Simulation summary

trigonal BaSrPt2As2 (No. 164) (-3% uniaxial deformation along [11-20]) was studied in PBEsol, where its calculated bandgap energy equals 0.00 eV.

Within PBEsol, L12 Ag3In (pressurized to 15 GPa) is found to have a lattice parameter along the a axis of 3.994 angstrom, a mass per unit volume of 11.43 g/cm³, a mean nearest-neighbour (NN) spacing of 2.824 angstrom, a d_min(Ag–first shell) of 2.824 angstrom, a first-shell Ag bond distance (max.) of 2.824 angstrom and a volume change of -10.19 %. Experimentally, Ag3In (Pm-3m) at ambient pressure has a = 4.144 Å (diffraction).

Within PBEsol, trigonal Fe6SnGe2Si3 (No. 156) (+2.4% uniaxial deformation along [0001]) is found to have a density of states within about 0.4 eV of the Fermi energy of 0.851 states/eV per atom, a spin polarization P close to the Fermi level of -57.62 %, a maximum atom-resolved spin moment of 1.250 μB and a uniaxial stress (tension positive) of 4.891 GPa.

Within PBEsol, InAl3O6 (Pm) is found to have an E_f of -2.53 eV/atom.

Within PBE, rhombohedral ordered In0.5Al0.5Sb (No. 160) ([11-20], [0001] shear strain component = +4.5%) (remark: without LO-TO splitting) is found to have a highest-frequency Γ mode without LO–TO splitting of 298 1/cm.

monoclinic W2Mo2S7Se (No. 8) was studied in GFN1-xTB (tight binding), where its volume per atom equals 17.5 Å^3/atom.

Within SevenNet-l3i5 (machine-learned potential), monoclinic ordered Sn0.5Si0.5O2 (No. 3) is found to have a bulk modulus of 23 GPa.

Within PBE+D3(BJ), trigonal SbTaAs2Cl2 (No. 156) is found to have an E_f of -0.24 eV/atom.

monoclinic ordered TiSi0.5Ge0.5 (No. 12) was studied in PBEsol, where its density of states within about 0.2 eV of the Fermi energy equals 0.535 states/eV per atom and its mean carrier speed at the Fermi energy equals 3.399 10⁵ m/s.

NiAl2 (P-3m1) (+0.5% biaxial strain in the (0001) plane) was studied in PBEsol (remark: without LO-TO splitting), where its highest-frequency Γ mode without LO–TO splitting equals 359 1/cm.

Within PBE+D3(BJ), monoclinic SnGe3Si2N8 (No. 6) (+0.8% uniaxial deformation along [100]) is found to have a CBM effective mass of 0.31 mₑ.

hexagonal InS (No. 194) (lattice parameters set to InSe values) was studied in LDA, where its stiffness matrix element C11 equals 60.16 GPa, its stiffness matrix element C12 equals 12.31 GPa, its stiffness matrix element C13 equals 0.65 GPa, its stiffness matrix element C33 equals -0.72 GPa and its stiffness matrix element C44 equals 4.67 GPa.

SnGe (P63mc) was studied in PBE, where its volume per atom equals 29.8 Å^3/atom.

Within CHGNet 0.3.0 (machine-learned potential), rhombohedral La2FeScO6 (No. 148) (remark: not the ground state; without LO-TO splitting) is found to have a highest-frequency Γ mode without LO–TO splitting of 707 1/cm.

anti-Ruddlesden-Popper Ca4Sb2O ((001) in-plane biaxial strain of -3%) was studied in PBE, where its elastic strain energy equals 17.61 meV atom⁻¹ and its mean in-plane stress (negative in compression) equals -3.840 GPa.

orthorhombic ordered Ta0.5Nb0.5N (No. 43) was studied in PBEsol, where its volume per atom equals 10.4 Å^3/atom.

Within PBE, cubic MgAg2In (No. 225) is found to have a bulk modulus of 68 GPa.

Within PBEsol, tetragonal ordered Ta0.5Nb0.5Co3 (No. 123) (+2.4% uniaxial deformation along [001]) is found to have a density of states within about 0.2 eV of the Fermi energy of 1.073 states/eV per atom.

Within SCAN, monoclinic MoReSe4 (No. 8) (-1.2% uniaxial deformation along [100]) is found to have a density of states within about 0.2 eV of the Fermi energy of 0.404 states/eV per atom.

BaI2 (R-3m) was studied in PBE0, where its calculated Eg^dir equals 5.414 eV.

Within PBE, RbKBi2O4 (C2) is found to have a hole effective mass (harmonic mean over directions) of 1.533 mₑ.

Within r2SCAN, hexagonal ordered Sc0.5Al0.5N (No. 187) (lattice parameters set to InAlN2 values) is found to have a calculated bandgap energy of 1.91 eV.

Within SevenNet-0 (machine-learned potential), orthorhombic Fe2NF2Cl (No. 47) (remark: not the ground state) is found to have a shear modulus (VRH average) of 31.99 GPa, a Young's modulus E in the Hill approximation of 82.94 GPa, a Poisson's ratio from the Hill-averaged bulk and shear moduli of 0.296, a longitudinal wave velocity of the polycrystalline aggregate of 5.205 km/s, a transverse wave speed cT in a polycrystalline solid of 2.801 km/s and a θD^el of 390.9 K.

Within PBE, trigonal TaPBr (No. 164) is found to have a density of states within about 0.4 eV of the Fermi energy of 0.429 states/eV per atom.

A sheet of TiSnS4 (+1.2% biaxial strain in its plane) was studied in PW91 (remark: doubtful: the gap is so narrow that the bands may be crossed or inverted), where its calculated bandgap energy equals 0.05 eV.

Within vdW-DF-cx, PbWSe4 (P2/m) is found to have a density of states within about 0.2 eV of the Fermi energy of 0.359 states/eV per atom.

Within EAM (force field), Ag2CuAl2 (Immm) (-0.5% biaxial strain in the (001) plane) (remark: doubtful: it relaxed to a cell whose proportions differ from the given one's by over 8%) is found to have an elastic strain energy of 0.468 meV atom⁻¹ and a mean in-plane stress (negative in compression) of -0.933 GPa.

double perovskite Ba2FeMoO6 (Fm-3m) was studied in r2SCAN, where its magnetization M equals 0.40 μB/atom. In the lab, Ba2FeMoO6 (Fm-3m) shows a saturation moment per atom of 0.36 μB (powder, SQUID magnetometry).

Ta6AlSb (Pm-3) was studied in PET-OMAD-S (machine-learned potential), where its lowest zone-center optical phonon frequency (negative if imaginary) equals 93.39 1/cm.

Within r2SCAN, monoclinic Rb2Ni2Nb4O13 (No. 12) is found to have a magnetization M of 0.19 μB/atom.

cubic Zn3As2 (No. 224) was studied in LAK (remark: doubtful), where its density of states within about 0.2 eV of the Fermi energy equals 0.100 states/eV per atom.

beta-Si3N4 (pressurized to 3 GPa) was studied in PBEsol, where its calculated Eg^dir equals 4.395 eV. When Si3N4 (Fd-3m) at ambient pressure is measured, the band gap is 5.05 eV.